At the PBE0@PBE level, cubic AlLaO$_3$ (under uniaxial strain of +2% in the [110] direction) shows a theoretical band gap of 5.62 eV. Experimentally, unstrained AlLaO3 (R-3c) has a band gap of 5.6 eV (single crystal, optical measurement).
According to HSE06@PBE, ordered Ge$_{0.5}$Si$_{0.5}$O$_2$ (space group P6$_3$) (under uniaxial strain of +3% in the [0001] direction) has a theoretical band gap of 6.09 eV.
According to DFT (PBEsol), Nb$_2$WMo$_2$ (space group R-3m) (under biaxial strain of -2% in the (0001) plane) has a theoretical band gap of 0.00 eV.
According to r2SCAN meta-GGA, In$_2$Ga$_3$AlP$_6$ (space group Cm) (external pressure of 6 GPa) has a theoretical band gap of 0.00 eV.
At the AM05 level, ordered Zr$_{0.5}$Ti$_{0.5}$Si$_2$ (space group F222) ([010], [100] shear strain component = +1.12%) shows a theoretical band gap of 0.00 eV.
At the HSE06 hybrid DFT level, CuAu-ordered Ga$_{0.5}$Al$_{0.5}$N (space group P-4m2) shows a theoretical band gap of 4.13 eV.
At the PBE0@PBE level, SrHfO$_3$ (space group P4/mbm) (under biaxial strain of -4.5% in the (110) plane) shows a theoretical band gap of 6.10 eV. Experiment gives unstrained SrHfO3 (cubic perovskite, Pm-3m) a band gap of 6.1 eV.
At the DFT (PBEsol) level, VW (space group Cmmm) (under biaxial strain of -4.5% in the (001) plane, other dimensions fixed) shows a theoretical band gap of 0.00 eV.
At the PW91 level, Sr2ZrSnO6 (space group P4/mmm) shows a theoretical band gap of 2.14 eV.
According to r2SCAN meta-GGA, Ruddlesden-Popper Sr$_2$SnO$_4$ (space group I4/mmm) (under biaxial strain of +2% in the (001) plane, other dimensions fixed) has a theoretical band gap of 3.19 eV. When unstrained Sr2SnO4 (Cmce) is measured, the optical gap is 4.6 eV (roughly, at an unstated temperature, by optical absorption).
According to DFT (PBE), Ag$_2$LiScCl$_6$ (space group Fm-3m) (in the unit cell of Na$_2$LiScCl$_6$) has a theoretical band gap of 1.64 eV.
At the DFT-LDA level, HfTiOs$_2$As$_2$ (space group Amm2) (under biaxial strain of +1% in the (100) plane, other dimensions fixed) shows a theoretical band gap of 0.00 eV.
According to GLLB-SC, PbFCl (space group F-43m) has a theoretical band gap of 6.14 eV. Experiment gives PbFCl (P4/nmm) a band gap of 5.2 eV (single crystal, reflection spectroscopy).
According to HSE06@PBE, Li$_6$S$_2$ClI (space group P4/mmm) has a theoretical band gap of 4.67 eV.
According to PBE0@PBE, In$_2$O$_2$ClBr (space group Pmm2) ([100], [001] shear strain component = +1.5%) has a theoretical band gap of 3.89 eV.
According to r²SCAN+rVV10, ordered HgS$_{0.5}$Se$_{0.5}$ (space group Cm) has a theoretical band gap of 0.00 eV.